{"formula": "Co₂Fe", "sg": "I4/mmm", "xc": "PBE", "net magnetization [μ_B/atom]": 1.92}
{"formula": "BaMn2B2O6", "sg": "I4/mcm", "xc": "PBE+U", "net magnetization [μ_B/atom]": 0.00}
{"formula": "Sr2CoO2Br2", "sg": "I4/mmm", "xc": "PBE+D3(BJ)", "net magnetization [μ_B/atom]": 0.34}
{"formula": "SrFeNO2", "sg": "P4/mmm", "case": "at 7.5 GPa", "xc": "PBE+U", "net magnetization [μ_B/atom]": 0.60}
{"formula": "CdNi₂O₄", "sg": "I4₁/amd", "xc": "PBE+U", "net magnetization [μ_B/atom]": 0.29}
{"formula": "CoAg₂Cu", "sg": "R3m", "case": "under uniaxial strain of -1% in the [0001] direction", "xc": "PBE", "net magnetization [μ_B/atom]": 0.42}
{"formula": "cubic RbNiF3", "sg": "Pm-3m", "xc": "RPBE", "net magnetization [μ_B/atom]": 0.00, "experimental value": "RbNiF3 (P63/mmc): net moment = 0.151 μB/atom (at 4.2 K, from the saturation magnetisation, on a single crystal)"}
{"formula": "CoNiO2", "sg": "R-3m", "case": "+1.5% uniaxial strain along [0001], other dimensions held", "xc": "LDA", "net magnetization [μ_B/atom]": 0.25}
{"formula": "Th₂Fe₁₇", "sg": "R-3m", "xc": "PBEsol", "net magnetization [μ_B/atom]": 1.51, "experimental value": "saturation moment per atom = 1.57 μB (Th2Zn17 type, 0 K)"}
{"formula": "V₃As₂Se₃", "sg": "P-62m", "case": "sheared by +1.5% between the [0001] and [1-100] axes", "xc": "LDA", "remark": "not the ground state", "net magnetization [μ_B/atom]": 0.37}
{"formula": "K₃Mn₂NiF₉", "sg": "P6₃/mmc", "xc": "PBE+U", "net magnetization [μ_B/atom]": 0.00}
{"formula": "Li₂MnGaO₄", "sg": "C2", "xc": "PBE+U", "net magnetization [μ_B/atom]": 0.17}
{"formula": "MoNbTi₂O₈", "sg": "C2/m", "xc": "optB88-vdW", "net magnetization [μ_B/atom]": 0.18}
{"formula": "MnFeIn₄O₈", "sg": "F-43m", "case": "(001) in-plane biaxial strain of +2%", "xc": "AM05", "remark": "not the ground state", "net magnetization [μ_B/atom]": 0.65}
{"formula": "NbFeCo₃Cu₃", "sg": "P-4m2", "xc": "PBEsol", "net magnetization [μ_B/atom]": 0.56}
{"formula": "Mg4Ir10CoNiB4", "sg": "P4/m", "xc": "PBEsol", "net magnetization [μ_B/atom]": 0.13}
{"formula": "TiCoNiAg", "sg": "P4mm", "xc": "LDA", "net magnetization [μ_B/atom]": 0.00}
{"formula": "BiFeO2S", "sg": "P4mm", "xc": "HSE06", "net magnetization [μ_B/atom]": 0.00}
{"formula": "NdOCl (neodymium oxychloride)", "sg": "Cmme", "case": "under uniaxial strain of +2% in the [100] direction", "xc": "PBE", "net magnetization [μ_B/atom]": 0.00}
{"formula": "CoPtNi6", "sg": "Fm-3m", "xc": "LDA", "net magnetization [μ_B/atom]": 0.73}
{"formula": "Pd₄Ni₃Cu₆Ga", "sg": "R3", "xc": "PBE", "net magnetization [μ_B/atom]": 0.00}
{"formula": "LiMg₆CrO₈", "sg": "P4/mmm", "xc": "mBJ", "net magnetization [μ_B/atom]": 0.19}
{"formula": "Sr3FeWO7", "sg": "I4mm", "xc": "PBE", "net magnetization [μ_B/atom]": 0.32}
{"formula": "Ti2YAl3O9", "sg": "Cmmm", "xc": "PBE", "net magnetization [μ_B/atom]": 0.13}
{"formula": "MnPS₃ (manganese phosphorus trisulfide)", "case": "sheet", "xc": "WC", "remark": "not the ground state", "net magnetization [μ_B/atom]": 0.95}
{"formula": "EuRhAs2", "sg": "Pnma", "xc": "PBE+U", "net magnetization [μ_B/atom]": 0.00}
{"formula": "YCrO₃ (yttrium chromite)", "sg": "Pnma", "xc": "RPBE+U", "remark": "not the ground state", "net magnetization [μ_B/atom]": 0.60}
{"formula": "Bi₂RuAlO₆", "sg": "Fm-3m", "case": "P = 6 GPa", "xc": "LDA", "remark": "doubtful", "net magnetization [μ_B/atom]": 0.00}
{"formula": "Fe₃TlTe₃", "sg": "P6₃/m", "xc": "LDA", "net magnetization [μ_B/atom]": 0.88}
{"formula": "Rh6AgNi", "sg": "P-6m2", "xc": "LDA (VWN)", "net magnetization [μ_B/atom]": 0.35}
{"formula": "Hf₂ZrVO₈", "sg": "Cmmm", "case": "(001) in-plane biaxial strain of -1.2%", "xc": "SCAN", "net magnetization [μ_B/atom]": 0.08}
{"formula": "Sr₂RuHfO₆", "sg": "P4/mmm", "xc": "revPBE", "net magnetization [μ_B/atom]": 0.00}